Calculated properties

Pd1 Si2 Ti1 (Pmc2₁), +2% biaxial strain in the (010) plane by r²SCAN => theoretical band gap E_g 0.0 eV
Hf2 O6 Zr1 (Immm) by mBJ => theoretical band gap E_g 4.8 eV
O8 Si2 Sn1 Ti1 (P3), at 4.5 GPa by WC => theoretical band gap E_g 3.7 eV
Ge2 O8 Si1 Sn1 (Cmm2) by HSEsol => theoretical band gap E_g 4.0 eV
Co2AlCu (P-6m2) by PBE => theoretical band gap E_g 0.0 eV
Pb2 S6 Sc1 Ta1 (Pmma) by HSEsol => theoretical band gap E_g 1.0 eV
GaAlN2 (Cm) by HSE06@PBE => theoretical band gap E_g 4.0 eV
HfWNb2O8 (Cmm2) by HSE06 => theoretical band gap E_g 0.0 eV
TiHfCN (P4/mmm), +2.25% biaxial strain in the (001) plane, other dimensions held by r²SCAN => theoretical band gap E_g 0.0 eV
InB5Al2N8 (I-4m2) by PBE => theoretical band gap E_g 3.1 eV
As1 Sb1 Se2 Te1, 2D form by PBE0@PBE => theoretical band gap E_g 1.8 eV
L12 PtPd₃, on the lattice of MnPd3 by PBE => theoretical band gap E_g 0.0 eV
colquiriite-type LiCaCrF₆, +4.5% shear strain between [1-100] and [0001] by PBEsol => theoretical band gap E_g 2.3 eV
face-centered cubic cobalt metal, spins ferromagnetic by PBEsol => theoretical band gap E_g 0.0 eV [experiment: Co (A1, Fm-3m): band gap 0 eV (metallic, no gap)]
Be1 Te2 Zn1 (P-4m2) by PBEsol => theoretical band gap E_g 1.6 eV
Al2 B1 In1 P4 (P3m1), +1.5% uniaxial strain along [0001] by PBEsol (remark: doubtful: the gap is so narrow that the bands may be crossed or inverted) => theoretical band gap E_g 0.1 eV
BaAl2HfO6 (I-42m) by SCAN => theoretical band gap E_g 3.8 eV
α-NaBH4 (F-43m) by GW (G0W0@PBEsol) => theoretical band gap E_g 9.2 eV
double perovskite LiSr₂ReO₆ (Fm-3m), +2% uniaxial strain along [111] by r²SCAN => theoretical band gap E_g 2.1 eV
FeNbO₄ (ferric niobate) (I-4m2) by vdW-DF-C09 (remark: not the ground state) => theoretical band gap E_g 0.0 eV [experiment: FeNbO4 (phase not stated): optical gap 2.05 eV (indirect, photoelectrolysis quantum efficiency)]
ordered Mg₀.₂₅Cd₀.₇₅Se (Amm2), on the lattice of MgCd3S4 by HSE06@PBE => theoretical band gap E_g 2.1 eV
Ca1 O6 Sr1 Ti2 (Pmm2) by HSE03 => theoretical band gap E_g 3.3 eV
MgSiN₂ (magnesium silicon nitride) (R-3m) by PBE => theoretical band gap E_g 4.3 eV [experiment: MgSiN2 (wurtzite-type superstructure, orthorhombic, Pna21): band gap 5.6 eV (powder, X-ray absorption and emission spectroscopy)]
HfPbSi4N8 (Pm), on the lattice of HfGeSi4N8 by HSE06 => theoretical band gap E_g 2.5 eV
monoclinic zirconium(IV) oxide (P2₁/c) by HSE06@PBE => theoretical band gap E_g 5.6 eV [experiment: band gap 5.5 eV]
FeSi-type osmium monosilicide, +2% biaxial strain in the (111) plane by B3LYP => theoretical band gap E_g 1.5 eV [experiment: unstrained OsSi (cubic FeSi type, P213): band gap 0.34 eV (300 K)]
Ba1 La1 O6 Ru1 Sr1 (R3), -4.5% biaxial strain in the (0001) plane, other dimensions held by HSE06@PBE => theoretical band gap E_g 2.2 eV
Ga1 In2 Te3, 2D form by HSE06@PBE => theoretical band gap E_g 2.2 eV
Hf3TiO8 (Immm), +3% uniaxial strain along [100], other dimensions held by revPBE => theoretical band gap E_g 2.5 eV
Al1 O6 Sc2 Y1 (R3) by PBE => theoretical band gap E_g 4.4 eV
N2 S2 Sc2 Zr1 (P-6m2) by HSE06 => theoretical band gap E_g 1.6 eV
As1 O6 Pb1 Ta1 (P312) by HSE06@PBE => theoretical band gap E_g 2.8 eV